DFT results

formula; space group; system; measured; method; remark; result
monoclinic Sn5Se4; P21/c; Zn_i center; -; the study of a defect (r2SCAN+rVV10, against HSE06's band edges); -; "defect formation energy at mid-gap under the most favorable growth conditions 0.89 eV; energy to form the interstitial from its elemental reservoir at a mid-gap Fermi level 0.19 eV"
Sr3Co2O6; C2/c; -; Sr3Co2O6 (R-3c): saturation moment per atom = 0.4091 μB (powder, in a saturating field, SQUID magnetometry); r2SCAN+U; -; total magnetic moment per atom 0.00 μB/atom
Sr2RhHfO6; P21/c; -; -; r²SCAN; -; volume 12.8 Å3/atom
orthorhombic Zn2BeO3; Imm2; -; -; HSE; -; "computed lowest direct bandgap 3.57 eV; ρ 5.22 g/cc; ΔE vs. competing phases 76 meV/atom"
monoclinic Hf8NbTe7Se32; C2/m; -; -; vdW-DF-cx; -; "ρ 6.67 g/cc; ΔE vs. competing phases 67 meV/atom"
cubic KNbO3; Fd-3m; -; KNbO3 (orthorhombic perovskite, Amm2): formation enthalpy = -1336 kJ/mol, or -2.769 eV/atom (powder, 298 K, oxide melt solution calorimetry with thermochemical cycle); HSE; -; formation enthalpy -2.56 eV atom⁻¹
monoclinic LaTaO4; P21/c; -; highest zone-centre phonon = 832 cm⁻¹ (polycrystal, 97.5% dense, infrared reflectivity fit); HSE; without LO-TO splitting; top zone-centre optical mode 880 cm⁻¹
Sc4Pd3In; Im-3m; -; -; r²SCAN; -; "ρ 6.71 g/cc; ΔE vs. competing phases 68 meV/atom; cohesive energy per atom 4.61 eV atom⁻¹; DOS at the Fermi level 0.59 per eV per atom"
tetragonal UMgPd6; P4/mmm; -; -; r²SCAN; -; "ρ 11.44 g/cc; ΔE vs. competing phases -15 meV/atom; cohesive energy per atom 4.58 eV atom⁻¹; DOS at the Fermi level 0.55 per eV per atom"
(11-1)-oriented monoclinic V3W4Mo4 surface; C2/m; -; -; r²SCAN; -; surface energy per unit area 3.59 J/m²
In3SbTe3; Cm; (001) surface; -; r2SCAN+rVV10; may be polar; surface energy per unit area 0.49 J/m²
Sr2CuO3; Immm; -; -; r2SCAN+rVV10; -; formation enthalpy -2.38 eV atom⁻¹
(100)-oriented orthorhombic ScCoAl surface; Amm2; -; -; r²SCAN; on the Sc side of (100), N next to Sc, H to Al and Sc; "activation barrier Ea for NH3(ads) dissociation calculated with the r2SCAN functional 0.87 eV; energy of the NH3 dissociation transition state with the r2SCAN functional -0.077 eV"
LiCuIn2Se4; I-4; -; -; the study of doping limits (r2SCAN, against HSE06's band edges); -; "n-type Fermi-level pinning position below the conduction band edge 0.08 eV; p-type doping limit above the VBM 0.24 eV"
trigonal BaMgO2; P3121; -; -; the study of doping limits (r2SCAN, against HSE06's band edges); -; "n-type Fermi-level pinning position below the conduction band edge -0.11 eV; p-type doping limit above the VBM 0.42 eV"
Li2InAlTe4; I-4; -; -; HSE06+D3; -; formation enthalpy -0.75 eV atom⁻¹
cubic K2SiF6; Fm-3m; -; optical gap = 9.6 eV (powder, 7.3 K, exciton peak in synchrotron VUV luminescence excitation spectrum); GW (G0W0@r2SCAN); -; computed energy gap 13.15 eV
Au5Hg8; I-43m; -; -; r²SCAN; -; "ρ 16.08 g/cc; ΔE vs. competing phases 120 meV/atom; cohesive energy per atom 1.50 eV atom⁻¹; DOS at the Fermi level 0.24 per eV per atom"
Hg8Cd7SnO16; C2/m; -; -; HSE; -; total magnetic moment per atom 0.00 μB/atom
trigonal GeSb4Te6S; P-3m1; -; -; HSE06+D3; -; "computed lowest direct bandgap 0.28 eV; computed Eg (with SOC) 0.06 eV; ρ 6.64 g/cc; ΔE vs. competing phases 17 meV/atom"
LiNbO3-type ZnSnO3; R3c; -; -; HSE; the crystal is unstable; reaction energy for O2 evolution 4.84 eV per molecule
rhombohedral Bi6MoO12; R-3; -; -; HSE; -; "computed lowest direct bandgap 3.15 eV; computed Eg (with SOC) 2.60 eV; ρ 8.65 g/cc; ΔE vs. competing phases 45 meV/atom"
tetragonal CuRh2O4; I41/amd; V_O^{×} center; -; r²SCAN; -; change in total supercell magnetisation on introducing a vacancy -0.05 Bohr magnetons
monoclinic Bi2NiMnO6; P21/c; -; -; r2SCAN+U; -; B0 143 GPa